[PBEsol0] PbSnO3 (P4mm): calculated E_g (direct) = 4.636 eV; vs experiment: PbSnO3 (Fd-3m): band gap = 2.8 eV (powder, UV-vis diffuse reflectance)
[r2SCAN+rVV10] rock-salt SnSe (Fm-3m) (remark: doubtful: it includes the strain energy of another functional's geometry): heat of formation = -0.45 eV/atom; vs experiment: SnSe (Pnma): formation enthalpy = -21.7 kcal/mol (298 K, hot-zone calorimetry)
[optB88-vdW] Pb2TiMoO6 (Fm-3m): near-Fermi-level density of states (DOS, window half-width ≈ 0.2 eV) = 0.404 states/eV per atom, electron spin polarization in an energy window around E_F = 11.66 %
[LDA] purple plague (AuAl2) (Fm-3m), P = 16 GPa: near-Fermi-level density of states (DOS, window half-width ≈ 0.2 eV) = 0.286 states/eV per atom, mean magnitude of the group velocity on the Fermi surface = 10.96 10⁵ m/s